First-principles data

Within SCAN+rVV10, In_{Mg} in wolframite-type MgMoO4 (sublattice concentration 1/4) is found to have a theoretical largest spacing between adjacent energy levels near the Fermi level of 2.440 eV and a theoretical HOMO-LUMO energy gap ΔEHL of 0.130 eV. Experimentally, undoped MgMoO4 (C2/m) has a band gap of 4.97 eV (single crystal, optical absorption edge). Within HSE06 hybrid DFT, Se_{Si} (site 1 of 2) in beta-B3Si (sublattice concentration 1/16) (remark: doubtful: the cell isn't fully relaxed) is found to have a theoretical largest spacing between adjacent energy levels near the Fermi level of 1.679 eV and a theoretical HOMO-LUMO energy gap ΔEHL of 1.679 eV. Experiment gives undoped B3Si (Imma) a band gap of 2.0 eV (diffuse reflectance). P_{Bi} (site 2 of 2) in BaBiO3 (space group R3) (sublattice concentration 1/8) was studied in HSE06 hybrid DFT, where its theoretical largest spacing between adjacent energy levels near the Fermi level equals 2.946 eV and its theoretical HOMO-LUMO energy gap ΔEHL equals 2.946 eV. Within HSE06 hybrid DFT, As_{i}^0 in In2Al3PAs4 (space group P1) (30-site supercell) (remark: doubtful: the run may have ended in a false, metastable or unconverged electronic or spin state) is found to have a theoretical largest spacing between adjacent energy levels near the Fermi level of 0.759 eV, a theoretical HOMO-LUMO energy gap ΔEHL of 0.000 eV, a net magnetic moment of the simulation cell (spin only) of 0.000 Bohr magnetons and a maximum local spin moment of 0.000 Bohr magnetons. Within revM06, Ag_{Ti} in ramsdellite-type TiO2 (sublattice concentration 1/8) is found to have a theoretical largest spacing between adjacent energy levels near the Fermi level of 3.439 eV, a theoretical HOMO-LUMO energy gap ΔEHL of 3.439 eV, a net magnetic moment of the simulation cell (spin only) of 1 Bohr magnetons and a maximum local spin moment of 0.502 Bohr magnetons. As measured, undoped TiO2 (anatase, I41/amd) has a band gap of 3.2 eV. Within r2SCAN meta-GGA, Ir substituting for Ta in B-Ta2O5 (space group C2/c) (1 in 8) (remark: doubtful) is found to have a theoretical largest spacing between adjacent energy levels near the Fermi level of 1.378 eV. In experiments on undoped Ta2O5 (phase not stated), the band gap is 4.2 eV (300 K). Within SCAN, Zr_{Ga} in zinc-blende GaN (space group F-43m) (sublattice concentration 1/16) is found to have a theoretical largest spacing between adjacent energy levels near the Fermi level of 2.247 eV and a theoretical HOMO-LUMO energy gap ΔEHL of 0.000 eV. As measured, undoped GaN (zincblende, F-43m) has a band gap of 3.3 eV (0 K, direct). Ga4PAsSb2 (space group I-4) was studied in r2SCAN+D4, where its theoretical largest spacing between adjacent energy levels near the Fermi level equals 1.006 eV and its theoretical HOMO-LUMO energy gap ΔEHL equals 1.006 eV.